Computed values

crystal & space group & system & observed & functional & remark & result \\
\hline
SiO₂ & C222₁ & +1% biaxial strain in the (001) plane & unstrained SiO2 (P42/mnm): optical gap = 8.75 eV (single crystal, 290 K, optical absorption threshold) & rSCAN & - & calculated direct band gap 6.293 eV \\
CaCO₃ & P321 & - & CaCO3 (R-3c): volume = 12.26 Å³/atom (diffraction) & DFT (PBEsol) & - & V/N 12.3 Å3/atom \\
Ga₂In₂SSe₃ & - & 2D sheet & - & PBE+D3(BJ) & doubtful: it includes the strain energy of another functional's geometry & ΔHf -0.47 eV/atom \\
HfMoN & P3m1 & - & - & DFT (PBEsol) & - & ΔHf -0.94 eV/atom \\
Mg₂SSe & P4̄m2 & - & - & HSE06 hybrid DFT & - & calculated direct band gap 3.851 eV \\
SnSiO₄ & Pmn2₁ & -0.75% biaxial strain in the (100) plane & - & DFT (PBEsol) & - & energy relative to the unstrained structure 1.615 meV atom⁻¹; direction-averaged in-plane stress σip (positive for tension) -3.157 GPa \\
Mn2Fe2PdNi11 & Amm2 & +2% biaxial strain in the (100) plane & - & DFT (PBEsol) & - & density of states within about 0.4 eV of the Fermi energy 0.851 states/eV per atom; degree of spin polarisation around EF -24.81 %; largest on-site spin moment 3.326 Bohr magnetons; energy relative to the unstrained structure 6.618 meV atom⁻¹; direction-averaged in-plane stress σip (positive for tension) 4.648 GPa \\
NbBiBa₂O₆ & P4/mmm & - & - & DFT (PBE) & - & density 6.868 g cm⁻³; ⟨dNN⟩ 2.271 angstrom; unit-cell parameter a 4.333 angstrom; unit-cell parameter c 8.660 angstrom; average Bi-site bond length (6 nearest neighbors) 2.245 angstrom \\
TaScO₄ & Cmmm & -1.6% biaxial strain in the (001) plane & - & MACE-MPA-0+D3(BJ) (machine-learned potential) & - & V/N 11.7 Å3/atom \\
TiCaCl₅ & C2/c & - & - & PET-OMat-S (machine-learned potential) & - & lowest zone-center optical phonon frequency (negative if imaginary) -54.41 cm^-1 \\
GeSi3C6 & R3m & at 8 GPa & - & GFN1-xTB (tight binding) & - & V/N 10.0 Å3/atom \\
Sn₃La₂K₂O₁₀ & I4/mmm & - & - & DFT (PBE) & - & V/N 15.1 Å3/atom \\